Crystal & Space group & Case & Functional & Remark & Result & expt. \\
\hline
InGaNAs & Pmm2 & - & PET-OMat-S (machine-learned potential) & without LO-TO splitting & highest zone-center phonon frequency 424 cm⁻¹ & - \\
Zn$_{3}$HgS$_{3}$Se & Pm & - & Stillinger-Weber (force field) & without LO-TO splitting & highest zone-center phonon frequency 449 cm⁻¹ & - \\
CuSe & Pmmn & in the CuTe lattice & r2SCAN+rVV10 & - & density of states within about 0.2 eV of the Fermi level 0.632 states/eV per atom; mean Fermi velocity 4.295 10⁵ m/s & - \\
Pt$_{2}$SSe$_{3}$ & P-1 & - & LDA & - & density of states within about 0.4 eV of the Fermi level 0.239 states/eV per atom & - \\
ScAlO$_{3}$ & R3m & [11-20] axis strained uniaxially by +2% & rev-vdW-DF2 & - & computed band gap 4.1 eV & - \\
HfTa$_{2}$Nb$_{2}$C$_{5}$ & R-3m & -4.5% (0001) biaxial strain, out-of-plane dimension fixed & GGA-PBE & - & mean distance to the nearest neighbour 2.180 Å; shortest distance from Hf to its first shell of neighbours 2.225 Å; longest distance from Hf to its first shell of neighbours 2.225 Å & - \\
cinnabar HgTe & - & - & GGA-PBE & - & lowest optical phonon at the zone centre (negative if imaginary) 16.85 cm⁻¹ & - \\
MgAg & Cmcm & - & GGA-PBEsol & - & volume 18 Å³ per atom & MgAg (Pm-3m): volume = 16.85 Å³/atom (diffraction) \\
Ag2V9O19 & C2/m & - & PBE+U & - & largest spin moment on one atom 1.240 μB & - \\
HfTaSe$_{4}$ & - & sheet, +1% in-plane biaxial strain & WC & - & work function 5.1 eV & - \\
beta-LaSc$_{3}$B$_{4}$O$_{12}$ & - & [1-100] axis strained uniaxially by -1% & PET-OMat-S (machine-learned potential) & - & energy relative to the unstrained cell 0.439 meV/atom; uniaxial stress, positive in tension -1.320 GPa & - \\
AgInAsCl & P3m1 & -1% equibiaxial strain in (0001) & r²SCAN & - & lowest optical phonon at the zone centre (negative if imaginary) 24.32 cm⁻¹ & - \\
Nb$_{4}$AsP$_{3}$ & C2 & -1% equibiaxial strain in (010) & GGA-PBEsol & - & lattice constant a 4.690 Å; lattice constant b 11.47 Å; lattice constant c 4.690 Å; density 7.100 g/cm³; mean distance to the nearest neighbour 2.516 Å; shortest distance from Nb to its first shell of neighbours 2.503 Å & - \\
Hf$_{2}$NiCu & Amm2 & - & LDA (VWN) & - & density of states within about 0.2 eV of the Fermi level 0.989 states/eV per atom; mean Fermi velocity 2.195 10⁵ m/s & - \\
ScTeCl & - & sheet, on the lattice of GaTeCl & HSE & - & computed band gap 2.8 eV & - \\
AlScN2 & P4/mmm & - & GGA-PBE & - & density 4.087 g/cm³; mean distance to the nearest neighbour 2.162 Å; lattice constant a 3.058 Å; lattice constant c 4.344 Å; mean distance from the Al site to its 6 nearest neighbours 2.165 Å & - \\
NaLiGe4O6 & P-3m1 & - & SevenNet-0 (machine-learned potential) & without LO-TO splitting & highest zone-center phonon frequency 570 cm⁻¹ & - \\
In4CN3 & Pm-3m & - & MACE-MPA-0 (machine-learned potential) & - & bulk modulus 169 GPa & - \\
Si6GeC5 & P31m & -3% uniaxial strain along [11-20] & r²SCAN & - & lattice constant a 5.545 Å; lattice constant c 5.286 Å; density 3.623 g/cm³; mean distance to the nearest neighbour 1.916 Å; shortest distance from Si to its first shell of neighbours 1.855 Å; longest distance from Si to its first shell of neighbours 1.962 Å & - \\
ZrIr$_{3}$Si$_{3}$Ge & Pm & - & GGA-PBEsol & - & mean distance from the Ir site to its first shell of neighbours 2.613 Å & - \\
Be$_{2}$Ge & Fm-3m & - & GGA-PBE & - & density of states within about 0.2 eV of the Fermi level 0.094 states/eV per atom & - \\
Ti$_{4}$WC$_{5}$ & R-3m & - & GGA-PBE & - & volume 10 Å³ per atom & - \\
CuFeF$_{4}$ & Cmmm & - & GGA-PBEsol & - & formation energy -1.8 eV per atom & - \\
GaAlO$_{3}$ & R32 & - & LDA & - & computed smallest direct gap 3.698 eV & GaAlO3 (alloy, R-3c): band gap = 6.45 eV (film, XPS energy-loss onset) \\